{"compound": "SrS2O6", "space_group": "R3", "method": "r2SCAN+rVV10", "K/μ": 2.44, "longitudinal wave speed cL [km s⁻¹]": 2.58, "sound velocity vT (shear mode) [km s⁻¹]": 1.33, "average sound velocity [km s⁻¹]": 1.49, "Debye temperature [K]": 168, "minimum lattice thermal conductivity κ_min [W/m-K]": 0.42}
{"compound": "Sr2SiN2", "space_group": "Cmce", "method": "r2SCAN meta-GGA", "remark": "metallic, and in good metals electrons carry most of the heat", "K/μ": 2.31, "longitudinal wave speed cL [km s⁻¹]": 5.12, "sound velocity vT (shear mode) [km s⁻¹]": 2.68, "average sound velocity [km s⁻¹]": 3.00, "Debye temperature [K]": 340, "minimum lattice thermal conductivity κ_min [W/m-K]": 0.84}
{"compound": "triclinic Cr2 Mn1 O6 V1", "space_group": "P1", "method": "r2SCAN+U", "K/μ": 2.21, "longitudinal wave speed cL [km s⁻¹]": 8.08, "sound velocity vT (shear mode) [km s⁻¹]": 4.29, "average sound velocity [km s⁻¹]": 4.79, "Debye temperature [K]": 660, "minimum lattice thermal conductivity κ_min [W/m-K]": 2.0}
{"compound": "Zr4Fe3Al16", "space_group": "P4/mmm", "method": "r2SCAN meta-GGA", "remark": "metallic, and in good metals electrons carry most of the heat", "K/μ": 1.45, "longitudinal wave speed cL [km s⁻¹]": 6.98, "sound velocity vT (shear mode) [km s⁻¹]": 4.19, "average sound velocity [km s⁻¹]": 4.63, "Debye temperature [K]": 545, "minimum lattice thermal conductivity κ_min [W/m-K]": 1.3}
{"compound": "monoclinic vanadium tetraphosphide (VP4)", "space_group": "C2/c", "method": "r2SCAN meta-GGA", "K/μ": 1.34, "longitudinal wave speed cL [km s⁻¹]": 6.86, "sound velocity vT (shear mode) [km s⁻¹]": 4.19, "average sound velocity [km s⁻¹]": 4.63, "Debye temperature [K]": 541, "minimum lattice thermal conductivity κ_min [W/m-K]": 1.3}
{"compound": "VRh", "space_group": "P4/mmm", "method": "r2SCAN meta-GGA", "remark": "metallic, and in good metals electrons carry most of the heat", "K/μ": 2.57, "longitudinal wave speed cL [km s⁻¹]": 6.36, "sound velocity vT (shear mode) [km s⁻¹]": 3.22, "average sound velocity [km s⁻¹]": 3.61, "Debye temperature [K]": 453, "minimum lattice thermal conductivity κ_min [W/m-K]": 1.3}
{"compound": "Y2Cu3Ga5", "space_group": "P-4m2", "method": "r2SCAN meta-GGA", "remark": "metallic, and in good metals electrons carry most of the heat", "K/μ": 2.22, "longitudinal wave speed cL [km s⁻¹]": 4.77, "sound velocity vT (shear mode) [km s⁻¹]": 2.53, "average sound velocity [km s⁻¹]": 2.83, "Debye temperature [K]": 326, "minimum lattice thermal conductivity κ_min [W/m-K]": 0.82}
{"compound": "monoclinic Ag2 Se4 Sn3", "space_group": "C2/m", "method": "r2SCAN+rVV10", "K/μ": 2.06, "longitudinal wave speed cL [km s⁻¹]": 3.24, "sound velocity vT (shear mode) [km s⁻¹]": 1.76, "average sound velocity [km s⁻¹]": 1.96, "Debye temperature [K]": 200, "minimum lattice thermal conductivity κ_min [W/m-K]": 0.44}
{"compound": "monoclinic Co1 Mo2 S4", "space_group": "C2/c", "method": "r2SCAN meta-GGA", "K/μ": 1.63, "longitudinal wave speed cL [km s⁻¹]": 5.79, "sound velocity vT (shear mode) [km s⁻¹]": 3.36, "average sound velocity [km s⁻¹]": 3.73, "Debye temperature [K]": 440, "minimum lattice thermal conductivity κ_min [W/m-K]": 1.1}
{"compound": "tetragonal Al1 In1 Se4 Zn1", "space_group": "I-4", "method": "r2SCAN+rVV10", "K/μ": 1.81, "longitudinal wave speed cL [km s⁻¹]": 3.93, "sound velocity vT (shear mode) [km s⁻¹]": 2.21, "average sound velocity [km s⁻¹]": 2.46, "Debye temperature [K]": 250, "minimum lattice thermal conductivity κ_min [W/m-K]": 0.54}
{"compound": "Sr2CuTeO6", "space_group": "I4/m", "method": "r2SCAN meta-GGA", "K/μ": 2.41, "longitudinal wave speed cL [km s⁻¹]": 5.80, "sound velocity vT (shear mode) [km s⁻¹]": 3.00, "average sound velocity [km s⁻¹]": 3.36, "Debye temperature [K]": 430, "minimum lattice thermal conductivity κ_min [W/m-K]": 1.2, "measured": "Debye temperature 381 K (polycrystal, calorimetric, T^3 term of the heat capacity below 10 K)"}
{"compound": "orthorhombic Ba1 Co1 Eu2 O5", "space_group": "Immm", "method": "r2SCAN+U", "K/μ": 2.22, "longitudinal wave speed cL [km s⁻¹]": 5.30, "sound velocity vT (shear mode) [km s⁻¹]": 2.81, "average sound velocity [km s⁻¹]": 3.14, "Debye temperature [K]": 385, "minimum lattice thermal conductivity κ_min [W/m-K]": 1.0}
{"compound": "Sc6Mg5Zn", "space_group": "Cmmm", "method": "r2SCAN meta-GGA", "remark": "metallic, and in good metals electrons carry most of the heat", "K/μ": 1.76, "longitudinal wave speed cL [km s⁻¹]": 5.84, "sound velocity vT (shear mode) [km s⁻¹]": 3.32, "average sound velocity [km s⁻¹]": 3.69, "Debye temperature [K]": 390, "minimum lattice thermal conductivity κ_min [W/m-K]": 0.87}
{"compound": "hexagonal Fe1 La1 Ni4", "space_group": "P-6m2", "method": "r2SCAN meta-GGA", "remark": "metallic, and in good metals electrons carry most of the heat", "K/μ": 2.24, "longitudinal wave speed cL [km s⁻¹]": 5.16, "sound velocity vT (shear mode) [km s⁻¹]": 2.73, "average sound velocity [km s⁻¹]": 3.05, "Debye temperature [K]": 374, "minimum lattice thermal conductivity κ_min [W/m-K]": 1.0}
{"compound": "wurtzite lithium iodide", "method": "r2SCAN+rVV10", "K/μ": 3.17, "longitudinal wave speed cL [km s⁻¹]": 2.65, "sound velocity vT (shear mode) [km s⁻¹]": 1.25, "average sound velocity [km s⁻¹]": 1.40, "Debye temperature [K]": 132, "minimum lattice thermal conductivity κ_min [W/m-K]": 0.28, "measured": "LiI (Fm-3m): longitudinal speed of sound 2.846 km/s (isotropic speed), transverse speed of sound 1.608 km/s (isotropic speed); LiI (rock salt, Fm-3m): Debye temperature 179.8 K (single crystal, 295 K, from elastic constants, from Hill average velocities, ultrasonic pulse)"}
{"compound": "monoclinic C10H6F4O4", "space_group": "P2_1/c", "method": "r2SCAN+rVV10", "K/μ": 2.71, "longitudinal wave speed cL [km s⁻¹]": 3.35, "sound velocity vT (shear mode) [km s⁻¹]": 1.67, "average sound velocity [km s⁻¹]": 1.87, "Debye temperature [K]": 260, "minimum lattice thermal conductivity κ_min [W/m-K]": 0.81}